DFT results

triclinic Ca₄Ti₄O₁₁ [P1, no. 1], (1̄12) surface plane by r²SCAN+rVV10 -> surface energy 1.4 J/m^2
orthorhombic HfTa₂C₃ [Immm, no. 71], (103) surface plane by r²SCAN+rVV10 -> electron work function 3.4 eV
alpha-germanium nitride, (21̄1̄2) surface plane by r2SCAN -> surface energy 2.2 J/m^2
winstanleyite (titanium tellurite), spin-restricted by HSE06 -> calculated energy band gap 4.2 eV
tetragonal Cu₃Se₂ [P4̄2₁m, no. 113] by r2SCAN (remark: the magnetic order is undecided) -> net spin moment 0.1 μB per atom
orthorhombic ScNiB₂ [Pnma, no. 62] by r²SCAN, harmonic -> lowest zone-center optical phonon frequency from r2SCAN (imaginary modes shown as negative) 121 1/cm, ω_max(Γ) (r2SCAN, no LO-TO splitting) 925 1/cm, ω_min at cell-doubling q-points (r2SCAN, negative if imaginary) 98 1/cm, wavenumber of the largest imaginary mode at the r²SCAN level (written as negative, 0 if absent) 0 1/cm, maximum phonon energy ħω_max (r²SCAN) 926 1/cm, avg. phonon freq. (DFT, r2SCAN) 405 1/cm
orthorhombic Gd₂TiO₅ [Pnma, no. 62] by r2SCAN -> E_f -3.7 eV atom⁻¹
Sc6MoO12 [R-3] by r²SCANh -> E_f -3.5 eV atom⁻¹
orthorhombic Ba₂WO₅ [Pnma, no. 62] by HSE06 -> calculated direct band gap 4.34 eV, calculated band gap including spin-orbit coupling 4.25 eV [observed: band gap 3.9 eV (powder, UV-vis diffuse reflectance)]
alpha-Sr₂Cu(BO₃)₂ by r²SCAN+U (remark: the magnetic order is undecided) -> net spin moment 0.1 μB per atom
rhombohedral ErZr₂Fe₉ [R3̄m, no. 166] by r2SCAN -> E_f -0.1 eV atom⁻¹
monoclinic Mg₈Sn₈BiSb₁₅ [C2, no. 5] by HSEsol -> density 4.87 g/cm^3, energy above the lowest-energy combination of other phases 31 meV per atom